Calculated properties

formula & space group & system & method & remark & result & measured \\
\hline
Mo$_{2}$WSe$_{2}$Te$_{4}$ & P3m1 & P$_{\mathrm{Te}}$ (site 2 of 4), 1 out of 28 & LDA & - & theoretical maximum bandgap in the neighbourhood of the Fermi energy 0.351 eV; theoretical energy gap between occupied and unoccupied states 0.084 eV & - \\
zinc telluride & R-3m & V$_{\mathrm{Zn}}$[0], supercell size: 28 atoms & HSE06+D3(BJ) & doubtful: the moment doesn't fit the electron count, so bands are partly filled on this k-mesh & theoretical maximum bandgap in the neighbourhood of the Fermi energy 1.712 eV; theoretical energy gap between occupied and unoccupied states 0.000 eV; net μ$_{spin}$ per cell 0.750 Bohr magnetons; highest spin magnetic moment among all atomic sites 0.111 Bohr magnetons & undoped ZnTe (F-43m): band gap 2.26 eV (bulk) \\
Bi$_{2}$OSF$_{2}$ & Pmc2$_{1}$ & Sn$_{\mathrm{Bi}}$ (7-fold site), 1 out of 8 & RS-DDH & doubtful & theoretical maximum bandgap in the neighbourhood of the Fermi energy 1.557 eV & - \\
SnMo$_{2}$S$_{6}$ & P3m1 & Te$_{\mathrm{S}}$ (site 5 of 6), 1 out of 24 & HSE06+D3(BJ) & - & theoretical maximum bandgap in the neighbourhood of the Fermi energy 0.457 eV; theoretical energy gap between occupied and unoccupied states 0.457 eV & - \\
Mg$_{4}$CsAs$_{3}$ & P4/mmm & - & HSE06 & - & theoretical maximum bandgap in the neighbourhood of the Fermi energy 1.826 eV; theoretical energy gap between occupied and unoccupied states 1.826 eV & - \\
M-type gadolinium tantalate & - & Ru$_{\mathrm{Ta}}$, 1 out of 4 & HSE06 & doubtful & theoretical maximum bandgap in the neighbourhood of the Fermi energy 2.377 eV & - \\
AuLiP$_{2}$ & C2/m & Hg$_{\mathrm{Au}}$, 1 out of 12 & HSE06 & - & theoretical maximum bandgap in the neighbourhood of the Fermi energy 0.643 eV; theoretical energy gap between occupied and unoccupied states 0.000 eV & - \\
WZ indium phosphide & - & Ag$_{\mathrm{In}}$, 1 out of 24 & r2SCAN & - & theoretical maximum bandgap in the neighbourhood of the Fermi energy 0.972 eV; theoretical energy gap between occupied and unoccupied states 0.000 eV & InP (P63mc): band gap 1.42 eV (nanostructure, 300 K, photoluminescence) \\
In3AlAs2Sb2 & P1 & - & HSE06 & - & theoretical maximum bandgap in the neighbourhood of the Fermi energy 0.522 eV; theoretical energy gap between occupied and unoccupied states 0.522 eV & - \\
Ge4Se3Te & Pm & neutral Se vacancy (site 1 of 3), 32-atom cell & GW (G0W0 from r2SCAN) & - & theoretical maximum bandgap in the neighbourhood of the Fermi energy 0.620 eV; theoretical energy gap between occupied and unoccupied states 0.620 eV & - \\
Zn$_{2}$Pb$_{3}$S$_{5}$ & Cm & - & ωB97X & - & theoretical maximum bandgap in the neighbourhood of the Fermi energy 5.534 eV; theoretical energy gap between occupied and unoccupied states 5.534 eV & - \\
SnHgAg$_{2}$S$_{4}$ & Pmn2$_{1}$ & - & HSE06 & - & theoretical maximum bandgap in the neighbourhood of the Fermi energy 1.028 eV; theoretical energy gap between occupied and unoccupied states 1.028 eV & band gap 1.32 eV (wurtzite-stannite) \\
Bi$_{2}$SrO$_{6}$ & P6$_{3}$/mcm & - & HSE06 & - & theoretical maximum bandgap in the neighbourhood of the Fermi energy 2.606 eV; theoretical energy gap between occupied and unoccupied states 2.606 eV & Bi2SrO6 (P-31m): optical gap 1.93 eV (diffuse reflectance) \\
In4Ga2PAs5 & Pmm2 & - & PBE0 & - & theoretical maximum bandgap in the neighbourhood of the Fermi energy 1.296 eV; theoretical energy gap between occupied and unoccupied states 1.296 eV & - \\
Ge$_{2}$Sb$_{4}$Se$_{3}$Te$_{5}$ & Cm & As$_{\mathrm{Te}}$ (site 5 of 5), 1 out of 15 & HSE06 & - & theoretical maximum bandgap in the neighbourhood of the Fermi energy 0.396 eV; theoretical energy gap between occupied and unoccupied states 0.000 eV & - \\
Al$_{3}$As$_{2}$Sb & P6$_{3}$mc & - & HSEsol & - & theoretical maximum bandgap in the neighbourhood of the Fermi energy 1.371 eV; theoretical energy gap between occupied and unoccupied states 1.371 eV & - \\
cadmium chromium sulfide & I4$_{1}$/amd & Al$_{\mathrm{Cd}}$, 1 out of 4 & r2SCAN & doubtful: the moment doesn't fit the electron count, so bands are partly filled on this k-mesh & theoretical maximum bandgap in the neighbourhood of the Fermi energy 1.170 eV; theoretical energy gap between occupied and unoccupied states 0.000 eV & undoped CdCr2S4 (spinel, Fd-3m): optical gap 1.57 eV (absorption edge) \\
Ga$_{2}$InSc$_{3}$N$_{6}$ & Pm & P$_{\mathrm{N}}$ (next to 3 Ga and 3 Sc), 1 out of 12 & PBE0 & - & theoretical maximum bandgap in the neighbourhood of the Fermi energy 2.316 eV; theoretical energy gap between occupied and unoccupied states 2.316 eV & - \\
ZrSiC$_{2}$ & P3m1 & - & HSE06 & - & theoretical maximum bandgap in the neighbourhood of the Fermi energy 1.519 eV; theoretical energy gap between occupied and unoccupied states 1.519 eV & - \\
V$_{2}$CaO$_{5}$ & P2$_{1}$/m & Br$_{\mathrm{O}}$ (next to 3 V), 1 out of 20 & r2SCAN & doubtful: the result may have an error that comes from the set-up or the analysis & theoretical maximum bandgap in the neighbourhood of the Fermi energy 0.401 eV & - \\
RbCaH2F & P4/mmm & Cs substituting for Rb, 1 in 6 & PBEsol & - & theoretical maximum bandgap in the neighbourhood of the Fermi energy 2.829 eV; theoretical energy gap between occupied and unoccupied states 2.829 eV & - \\
KMgCuS2 & P2/c & neutral Cu vacancy, 40-atom cell & r2SCAN+D3(BJ) & - & theoretical maximum bandgap in the neighbourhood of the Fermi energy 2.150 eV; theoretical energy gap between occupied and unoccupied states 0.622 eV & - \\
cristobalite-type PNO & I2$_{1}$2$_{1}$2$_{1}$ & Sb$_{\mathrm{P}}$, 1 out of 12 & r2SCAN & doubtful: the cell isn't fully relaxed & theoretical maximum bandgap in the neighbourhood of the Fermi energy 3.474 eV; theoretical energy gap between occupied and unoccupied states 3.474 eV & - \\
Cd3SSe2 & P63mc & - & LDA & - & theoretical maximum bandgap in the neighbourhood of the Fermi energy 0.429 eV; theoretical energy gap between occupied and unoccupied states 0.429 eV & - \\